DFT results

BiPd5 (#67), +0.75% uniaxial strain along [100]
functional: HSE06
mean atomic volume: 16.3 Å³ per atom

C4H12Cl2PtS2 (#14), at 1.5 GPa
functional: HSE06+D3
lattice parameter along the a axis: 8.079 angstrom
unit-cell edge length b: 5.811 angstrom
lattice constant c: 10.83 angstrom
calculated density: 2.923 g/cm3
average nearest-neighbour interatomic distance: 1.325 angstrom
d_min(C–first shell): 1.085 angstrom
lab value: C4H12Cl2PtS2 (P21/c): a = 8.486 Å (295 K, synchrotron powder diffraction, on the paper's own axes)

C7H9NO2Se (#1)
functional: r2SCAN+rVV10
calculated E_g (direct): 4.359 eV

O6Sc2SnZn (#146), on the lattice of ZnIn2SnO6
functional: HSE06
calculated electronic band gap: 4.65 eV

Al2CoFe5 (#55), on the lattice of Fe5CoGa2
functional: r2SCAN
average nearest-neighbour interatomic distance: 2.536 angstrom
mean distance between the aluminum site and the 12 closest atoms: 2.576 angstrom

TiZr2C2 (Immm)
functional: SevenNet-0 (machine-learned potential)
frequency of the lowest Γ-point optical mode (negative values denote imaginary frequencies): 160.6 1/cm

BFe6Si2 (#189), +1.5% biaxial strain in the (0001) plane
functional: r2SCAN
out-of-plane strain normal to (0001): -1.716 %

CaSnC2O6 (R-3), +3% biaxial strain in the (0001) plane
functional: SevenNet-l3i5 (machine-learned potential)
mean atomic volume: 13.9 Å³ per atom

Ag2FeS4Sn (#42)
functional: rSCAN
magnetic moment: 0.00 μB per atom

CoNiSi4Ta2 (#6)
functional: r2SCAN
formation energy from the elements: -0.36 eV atom⁻¹

AgCsNpS3 (#63), +1.2% biaxial strain in the (001) plane
functional: vdW-DF2
DOS within ~0.4 eV of E_F: 0.581 states/eV per atom
degree of spin polarisation around E_F: 100 %
maximum site-projected spin moment: 3.201 μ_B

PdSe3SnTe (#4), -1% uniaxial strain along [010]
functional: r2SCAN
mean atomic volume: 26.6 Å³ per atom

hcp Ar
functional: r2SCAN+D4
electron effective mass: 0.56 m_0
lab value: Ar (solid, Fm-3m): electron mass = 0.45 m_e (from Wannier series of CH3I impurity, impurity exciton spectra)

Ni3Pd3V2 (#69)
functional: MACE-MPA-0 (machine-learned potential)
incompressibility: 193 GPa

Cu5Ir (Cmmm)
functional: PET-OMat-S (machine-learned potential)
Hill shear modulus: 49.54 GPa
E_VRH: 135.5 GPa
Poisson's ratio from the Hill-averaged bulk and shear moduli: 0.368
isotropic aggregate V_P: 4.555 km s⁻¹
shear sound speed (polycrystalline): 2.083 km s⁻¹
θ_D^el: 302.3 K

BaGa6Pd (#123), +2% biaxial strain in the (001) plane, other dimensions held
functional: PBEsol
ΔE vs. the undeformed cell: 7.035 meV atom⁻¹
average in-plane stress (σ_xx + σ_yy)/2 (tensile > 0): 2.803 GPa

Ge3Si5Sn2 (#8), +0.75% uniaxial strain along [001]
functional: r2SCAN
mean atomic volume: 23.5 Å³ per atom

C11H8BrN3O (#2), at 3 GPa
functional: HSE06+D3
lattice parameter along the a axis: 5.606 angstrom
unit-cell edge length b: 6.851 angstrom
lattice constant c: 12.90 angstrom
calculated density: 2.082 g/cm3
average nearest-neighbour interatomic distance: 1.175 angstrom
d_min(Br–first shell): 1.874 angstrom
lab value: C11H8BrN3O (P-1): a = 5.84, b = 7.332, c = 13.336 Å (single crystal, 120 K, single-crystal X-ray diffraction, on the paper's own axes)

Hf2Ir3Ni3 (#47)
functional: MS-PBEl
calculated electronic band gap: 0.00 eV

F6H8N2Ti (#164)
functional: rev-vdW-DF2
calculated electronic band gap: 4.82 eV

Fe2Ni5Pd2 (#12), +3% biaxial strain in the (010) plane, other dimensions held
functional: PBEsol
magnetic moment: 1.08 μB per atom

α-IrSn4
functional: PET-OMat-S (machine-learned potential)
formation energy from the elements: -0.20 eV atom⁻¹

Ba4Ca2GeSnTe8 (#12), +1.5% shear strain between [001] and [010]
functional: SevenNet-0 (machine-learned potential)
ΔE vs. the undeformed cell: 0.745 meV atom⁻¹
shearing stress: 0.424 GPa

CsSnBr3 (P4/mbm), -1.5% biaxial strain in the (001) plane
functional: HSE06
calculated electronic band gap: 1.05 eV

zircon-type LuVO4 (I41/amd), -1.5% biaxial strain in the (001) plane
functional: PBEsol
remark: doubtful
direction-averaged hole mass m_h (harmonic mean): 6.566 m_0

H5InMg (#71)
functional: HSE06
calculated E_g (direct): 3.908 eV
median optical transition energy: 6.837 eV

BBaGaO4 (#62)
functional: PBEsol+D3(BJ)
remark: doubtful: it includes the strain energy of another functional's geometry
formation energy from the elements: -2.52 eV atom⁻¹

Pb2S5Zn3 (#160), at 4.5 GPa
functional: r2SCAN
mean atomic volume: 22.9 Å³ per atom

Hf4InGa (Cmmm)
functional: r2SCAN
DOS within ~0.2 eV of E_F: 0.360 states/eV per atom

GdP2Y (#166), -2.4% biaxial strain in the (0001) plane
functional: PBEsol
mean atomic volume: 21.6 Å³ per atom

Co3Mn4Ni (#123)
functional: r2SCAN
magnetic moment: 2.14 μB per atom

Pb2STe (#166)
functional: r2SCAN
calculated density: 7.808 g/cm3
average nearest-neighbour interatomic distance: 3.076 angstrom
lattice parameter along the a axis: 4.423 angstrom
lattice constant c: 21.62 angstrom
minimum Pb–neighbor distance d_min: 3.023 angstrom